Simulation summary

KLaSn2O6 (space group I-42m) (+2% biaxial strain in the (001) plane) was studied in PBEsol, where its average electron effective mass equals 0.32 m_e.

Within optB88-vdW, YSc2InN4 (space group Cm) is found to have an average electron effective mass of 0.42 m_e.

PbGeSi₄N₈ (space group #6) was studied in WC, where its average electron effective mass equals 0.59 m_e.

In₂Sb₄O₈BrCl (space group #139) was studied in rSCAN, where its average electron effective mass equals 0.27 m_e.

CdB2O4 (space group I4/m) was studied in LDA, where its average electron effective mass equals 0.58 m_e.

gallium nitride (GaN) (space group #136) was studied in LDA, where its average electron effective mass equals 0.18 m_e. Experiment gives GaN (P63mc) an electron mass of 0.22 m_e (300 K, experimental literature value).

Within LDA, carbon diselenide (CSe₂) (space group #205) is found to have an average electron effective mass of 1.38 m_e.

Ag₄Cl₂IBr (space group #82) was studied in r2SCAN+rVV10, where its average electron effective mass equals 0.26 m_e.

Within r2SCAN+D3(BJ), C14H18Au2Cl4N2 (space group C2/m) (-0.75% biaxial strain in the (001) plane) (remark: doubtful) is found to have an average electron effective mass of 1.54 m_e.

Within PBEsol, Cs2KRbS6 (space group Cm) is found to have an average electron effective mass of 0.68 m_e.

wolframite-type gallium tantalate was studied in PBEsol, where its average electron effective mass equals 0.90 m_e.

Within PBEsol, Ca₂AuO₂Cl (space group #166) is found to have an average electron effective mass of 0.54 m_e.

Within rSCAN, LiICl2 (space group P63/mmc) is found to have an average electron effective mass of 0.55 m_e.

Within mBJ, In₃AlO₆ (space group #146) (9 GPa) is found to have an average electron effective mass of 0.32 m_e.

silica (SiO₂) (space group #182) (ε_[0001] = -1.6%, uniaxial) was studied in HSE06, where its average electron effective mass equals 0.58 m_e. As measured, SiO2 (amorphous) has an electron mass of 0.5 m_e (film, tunnelling effective mass, thermally grown thin oxide, Fowler-Nordheim tunnelling).

Within PBEsol, Ag₂CdGeS₃Te (space group #7) is found to have an average electron effective mass of 0.11 m_e.

orthorhombic AgCNS (space group Pnnm) (+2% uniaxial strain along [001]) was studied in r2SCAN, where its average electron effective mass equals 0.77 m_e.

Within PBEsol+D3, carbon dioxide (CO₂) (space group #136) is found to have an average electron effective mass of 0.73 m_e.

Within r2SCAN+D3(BJ), Sn₃TeSe₅ (space group #146) is found to have an average electron effective mass of 0.30 m_e.

Within PBEsol, PbTiAs₂O₈ (space group #12) is found to have an average electron effective mass of 1.10 m_e.

Within r2SCAN, Ta₄Ir₅P₅ (space group #82) (4 GPa) (remark: doubtful) is found to have an average electron effective mass of 0.38 m_e.

Within rev-vdW-DF2, SnSbSe (space group #52) (in the SnAsSe lattice) is found to have an average electron effective mass of 0.19 m_e.

Within r2SCAN, BaSBr (space group #12) is found to have an average electron effective mass of 0.70 m_e.

36H-SiC (space group P3m1) was studied in SG4, where its average electron effective mass equals 0.49 m_e. Experimentally, SiC (phase not stated) has an electron mass of 0.6 m_e.